Crystal	Symmetry	Theory	Result	observed
SrRuO₃ (SRO)	P6₃/mmc, #194	r2SCAN	volume 12.6 Å³ per atom	SrRuO3 (Pnma): volume 12.08 Å³/atom (diffraction)
orthorhombic CrN	Pmmn	PBEsol	shear modulus 153 GPa; Young's modulus 387 GPa	CrN (B1-NaCl, Fm-3m): Young's modulus 400 GPa
V3Fe5Zn2	I4/mmm	r2SCAN	formation energy 0.12 eV per atom	-
Mn₅P₂Te₂	P-3m1, #164	r2SCAN	formation energy -0.54 eV per atom	-
Sn₃InLiCs₄	Cc, #9	r2SCAN	volume 44.6 Å³ per atom	-
Cu₂Ni₆Co₂H₅	P-3m1, #164	r2SCAN	energy above competing phases 47 meV/atom; states at Fermi level 0.51 per eV per atom	-
Be₃Ni	Pm-3m, #221	r2SCAN	bulk modulus 159 GPa	-
NbAuMnS₄	P2/m, #10	r²SCAN+rVV10	density 4.98 g/cm³; energy above competing phases 127 meV/atom; cohesive energy 4.53 eV/atom; states at Fermi level 0.28 per eV per atom	-